DFT results

Task: estimate the GGA-PBEsol result for scheelite-type BaWO4.
Answer: mean atomic volume 16 Å3/atom

Q: What does HSE give for MoN [Pnma, no. 62]?
A: The mean atomic volume is 10 Å3/atom.
Measurements on MoN (P63mc) find a volume of 10.01 Å³/atom (diffraction).

Task: estimate the HSE result for In7Sn2 [P-31m, no. 162].
Answer: mean atomic volume 27 Å3/atom

Q: What does revTPSS give for CsIF6 [R-3m, no. 166]?
A: The mean atomic volume is 21 Å3/atom.

Task: estimate the BEEF-vdW result for ordered In0.5Ga0.5Se [P3m1, no. 156].
Answer: mean atomic volume 30 Å3/atom

Q: What does rev-vdW-DF2 give for ScHf3Ta2 [P-62m, no. 189]?
A: The mean atomic volume is 21 Å3/atom.

Task: estimate the r²SCAN result for Y2IrSi [Amm2, no. 38] (uniaxially strained by -1% along [001]).
Answer: mean atomic volume 22 Å3/atom

Task: estimate the MS-PBEl result for VO [P4/nmm, no. 129].
Answer: mean atomic volume 9 Å3/atom
Experimentally, VO (Fm-3m) has a volume of 8.74 Å³/atom (diffraction).

Q: What does OFR2 give for B2PSb [R3m, no. 160] (12 GPa)?
A: The mean atomic volume is 14 Å3/atom.

Q: What does HSE give for ScAuGe [P6_3mc, no. 186] (uniaxially strained by +1% along [11-20])?
A: The mean atomic volume is 19 Å3/atom.
In the lab, unstrained ScAuGe (P63mc) shows a volume of 18.34 Å³/atom (diffraction).

Task: estimate the PET-MAD-S 1.6 (machine-learned potential) result for Ga2AlB3N2Sb4 [Cm, no. 8].
Answer: mean atomic volume 18 Å3/atom

Q: What does PET-OMat-S (machine-learned potential) give for rhombohedral perovskite LaGaO3?
A: The mean atomic volume is 12 Å3/atom.
Experimentally, it has a volume of 11.91 Å³/atom (diffraction).

Task: estimate the GGA-PBEsol result for GdGa3O6 [R3].
Answer: mean atomic volume 11 Å3/atom

Task: estimate the GGA-PBEsol result for Ta3CrMo2 [P4/mmm, no. 123].
Answer: mean atomic volume 16 Å3/atom

Task: estimate the r²SCAN result for MoNi2Al3 [P4/mmm, no. 123].
Answer: mean atomic volume 13 Å3/atom

Q: What does PET-OMAD-S (machine-learned potential) give for Ta3Ru [Fm-3m, no. 225]?
A: The mean atomic volume is 16 Å3/atom.